First-principles data

crystal & space group & system & method & remark & result & observed \\
\hline
delta-YH$_2$ & Fm-3m & - & B3LYP & - & lattice parameter along the a axis 5.230 angstrom & a = 5.203 Å (powder, minor phase in hydrogen-cycled Mg-Ni-Cu-Y alloy, XRD full-pattern fit) \\
Heusler Mn$_2$VGa & - & - & LAK & - & lattice parameter along the a axis 6.203 angstrom & a = 6.095 Å (diffraction) \\
xenotime HoPO$_4$ & - & - & LDA & - & bulk modulus 173 GPa & bulk modulus 152 GPa (zircon, single crystal, 300 K, high-pressure single-crystal XRD) \\
Al2 H2 O6 Si1 & Pnma & - & PBE & - & ΔH$_f$ -2.4 eV/atom & - \\
B2 HoRh & - & - & r2SCAN+D4 & 4f moments left out & spin moment per Rh atom 0.00 μ_B & - \\
As1 Cu4 K1 S4 & P2$_1$ & on the r2SCAN structure & r2SCANh & - & theoretical minimum direct energy gap 2.12 eV & - \\
La1 O4 V1 & P2$_1$/c & - & vdW-DF3-opt2 & without LO-TO splitting & highest-frequency Γ mode without LO–TO splitting 878 cm^-1 & highest zone-centre phonon 882 cm⁻¹ (single crystal, polarized Raman) \\
MnAl$_2$O$_4$ spinel & - & - & PBE+U & - & theoretical band gap E$_g$ 3.3 eV & - \\